Within r2SCAN + spin-orbit coupling, In₈Te₁₂S₃ (space group C2/c) is found to have a valence spin splitting of 0.00 meV, a valence spin splitting coefficient α of 0.00 eV Å, a conduction spin splitting of 0.00 meV and a conduction spin splitting coefficient α of 0.00 eV Å.
Pd₂TiTe₆ (space group C2/m) was studied in r2SCAN+rVV10, where its electrons per atom (filled shells, Pd 4d) equals 9.1, its band centre from the Fermi level (filled shells, Pd 4d) equals -4.16 eV, its electrons per atom (filled shells, Ti 3d) equals 2.7, its band centre from the Fermi level (filled shells, Ti 3d) equals -2.45 eV, its electrons per atom (filled shells, Te 5s) equals 1.9 and its band centre from the Fermi level (filled shells, Te 5s) equals -11.55 eV.
CaCo(AsO₄)F (space group C2/c) was studied in DFT-HSE06, where its sizes of the largest moments within atomic spheres (Co) equals 2.60 μB.
Within DFT-r2SCAN, Ti4BBi (space group P21/m) is found to have a log moment slope with log volume of 2.31 and a hydrostatic bulk modulus of 110 GPa.
C₁₃H₈Cu₂N₃O₄ (space group Cc) was studied in r2SCAN+rVV10 shifted to the HSE06 gap, where its onset of direct absorption at 1 per μm equals 3.20 eV, its calculated onset above band gap equals 0.07 eV, its onset of direct absorption at 10 per μm equals 5.53 eV, its direct absorption at 589 nm equals 0.00 per μm and its efficiency of an ideal solar cell 0.5 μm thick by direct absorption equals 1.0 %.
RbSr₃Cu₄Cl₁₂ (space group R32) was studied in r2SCAN+U+rVV10, where its mean Bader basin volume (Rb) equals 29.5 Å³, its mean Bader basin volume (Sr) equals 19.0 Å³, its mean Bader basin volume (Cu) equals 18.7 Å³ and its mean Bader basin volume (Cl) equals 36.1 Å³.
ZrFeCoSi₂ (space group I4̄m2) was studied in DFT-r2SCAN, where its electrons per atom (filled shells, Si 3p) equals 3.0 and its band centre from the Fermi level (filled shells, Si 3p) equals -3.98 eV.
Tl₃Ca₂PaS₆ (space group C2/m) was studied in r2SCAN+rVV10 shifted to the HSE06 gap, where its refractive index at long wavelengths equals 2.52, its electronic permittivity equals 6.33, its refractive index at 589 nm equals 2.69, its birefringence at long wavelengths equals 0.117, its birefringence at 589 nm equals 0.144 and its onset of direct absorption at 1 per μm equals 3.10 eV.
Within r2SCAN+U, Li₂Ni₃(P₂O₇)₂ (space group P2₁/c) is found to have a volume of 11 Å³/atom. As measured, it has a volume of 10.59 Å³/atom (298 K, diffraction).
Zr₂Mo₃Mn (space group R3̄m) was studied in DFT-r2SCAN (remark: metallic, and in good metals electrons carry most of the heat), where its bulk over shear modulus equals 2.58, its longitudinal sound speed equals 5.58 km/s, its transverse sound speed equals 2.82 km/s, its mean sound speed equals 3.16 km/s, its Debye temperature equals 361 K and its minimum lattice thermal conductivity equals 0.92 W/(m K).
Within DFT-r2SCAN, BaAgIn (space group C2/m) (remark: metallic, and in good metals electrons carry most of the heat) is found to have a bulk over shear modulus of 2.34, a longitudinal sound speed of 2.64 km/s, a transverse sound speed of 1.38 km/s, a mean sound speed of 1.54 km/s, a Debye temperature of 147 K and a minimum lattice thermal conductivity of 0.31 W/(m K).
CaRu₂GaC (space group Cmcm) was studied in DFT-r2SCAN, where its interband ε2 (3 eV) equals 13 and its interband ε2 (5 eV) equals 6.2.
Within r2SCAN+U, Gd₂NiPtO₆ (space group P2₁/c) is found to have a formation energy of -2.4 eV/atom.
CaHf15O31 (space group P1) was studied in r2SCAN shifted to the HSE06 gap, where its refractive index at long wavelengths equals 2.08, its electronic permittivity equals 4.32, its refractive index at 589 nm equals 2.11, its birefringence at long wavelengths equals 0.042, its birefringence at 589 nm equals 0.046 and its Abbe number equals 47.
Within r2SCAN+rVV10, Ba₃InP₃ (space group Cmce) is found to have an elastic constant (C11) of 72.6 GPa, an elastic constant (C12) of 32.4 GPa, an elastic constant (C13) of 22.4 GPa, an elastic constant (C22) of 65.2 GPa, an elastic constant (C23) of 33.9 GPa and an elastic constant (C33) of 82.2 GPa.
Li2Sc(HPO4)(PO4) (space group P21) was studied in DFT-r2SCAN, where its nearest neighbours (H–O) equals 1.04 Å, its nearest neighbours (P–O) equals 1.52 Å, its nearest neighbours (Li–O) equals 1.94 Å and its nearest neighbours (Sc–O) equals 2.05 Å.
CdNiRhF6 (space group P-31c) was studied in r2SCAN+U, where its formation energy equals -2.0 eV/atom.
C₁₄H₁₄MoO₆ (space group P1̄) was studied in r2SCAN+rVV10 shifted to the HSE06 gap, where its onset of direct absorption at 1 per μm equals 3.49 eV, its calculated onset above band gap equals 0.02 eV, its onset of direct absorption at 10 per μm equals 4.26 eV, its direct absorption at 589 nm equals 0.00 per μm and its efficiency of an ideal solar cell 0.5 μm thick by direct absorption equals 0.7 %.
CaAs₄ (space group P4₁2₁2) was studied in r2SCAN+rVV10, where its nearest neighbours (As–As) equals 2.42 Å and its nearest neighbours (Ca–As) equals 2.92 Å.
Ba₂YO₄ (space group I4/mmm) was studied in DFT-HSE06, where its sizes of the largest moments within atomic spheres (O) equals 0.44 μB.
BaGdZn₃GaO₇ (space group P6₃mc) was studied in DFT-r2SCAN, where its quadrupole coupling size (Gd) equals 19.5 MHz, its highest NQR line (Gd) equals 9.73 MHz, its field gradient Vzz (Zn) equals -4.57 ×10²¹ V/m², its field gradient's asymmetry (Zn) equals 0.48, its quadrupole coupling size (Zn) equals 13.5 MHz and its highest NQR line (Zn) equals 3.88 MHz.
Ba₂AgIrO₆ (space group Fm3̄m) was studied in DFT-r2SCAN, where its field gradient Vzz (Ag) equals 0.00 ×10²¹ V/m², its field gradient Vzz (Ba) equals 0.00 ×10²¹ V/m², its field gradient Vzz (Ir) equals 0.00 ×10²¹ V/m², its field gradient Vzz (O) equals 10.9 ×10²¹ V/m², its field gradient's asymmetry (O) equals 0.00 and its quadrupole coupling size (O) equals 6.74 MHz.
Within DFT-r2SCAN, NdCu₄Au (space group F4̄3m) is found to have an interband ε2 (0.5 eV) of 162, an interband ε2 (0.75 eV) of 56, an interband ε2 (1 eV) of 28, an interband ε2 (1.25 eV) of 10, an interband ε2 (1.5 eV) of 5.7 and an interband ε2 (2 eV) of 17.
Within DFT-r2SCAN, Ni₇SnP₂ (space group I4/mmm) is found to have a mean Bader basin volume (Ni) of 11.3 Å³, a mean Bader basin volume (Sn) of 15.2 Å³ and a mean Bader basin volume (P) of 13.1 Å³.